Computed values

wurtzite boron phosphide by HSE06@PBE => calculated energy gap 1.7 eV; vs experiment: BP (zinc blende, F-43m): band gap = 1.97 eV (single crystal, 298 K, indirect, electroluminescence)
InGa6AlN8 (space group P-42m) by HSE06@PBE => calculated energy gap 2.5 eV
lead metastannate (space group Amm2) by GW (G₀W₀@PBE) => calculated energy gap 2.1 eV; vs experiment: PbSnO3 (Fd-3m): band gap = 2.8 eV (powder, UV-vis diffuse reflectance)
MgCd2SeTe2 (space group Cm) by HSE06@PBE => calculated energy gap 1.8 eV
strontium titanate (space group Pm-3m), on the lattice of SrHfO3 by DFT-PBE => calculated energy gap 1.5 eV; vs experiment: unstrained SrTiO3 (perovskite, Pm-3m): band gap = 3.1 eV (indirect)
Ba2Bi2O5 (space group P2_1/c), -1.2% biaxial strain in the (001) plane by mBJ => calculated energy gap 2.8 eV
Sc3GaO6 (space group R3), on the lattice of In3GaO6 by PW91 => calculated energy gap 3.8 eV
TaNSe (space group P21/c), -1.6% uniaxial strain along [010] by DFT-r2SCAN => calculated energy gap 0.0 eV
Bi5AsSe3Te3 (space group P3m1), +3% biaxial strain in the (0001) plane, other dimensions held by DFT (LDA) (remark: doubtful: the k-points may have missed a band edge, or a crossing of bands) => calculated energy gap 0.2 eV
titanium orthosilicate (space group Cmmm), +1% uniaxial strain along [001] by DFT (LDA) => calculated energy gap 1.0 eV
ordered Sn0.5Ge0.5Te (space group R-3m) by HSE06@PBE => calculated energy gap 0.4 eV
Pb2ZrTiO6 (space group Pmm2), -4.5% uniaxial strain along [010] by PBEsol0 => calculated energy gap 4.0 eV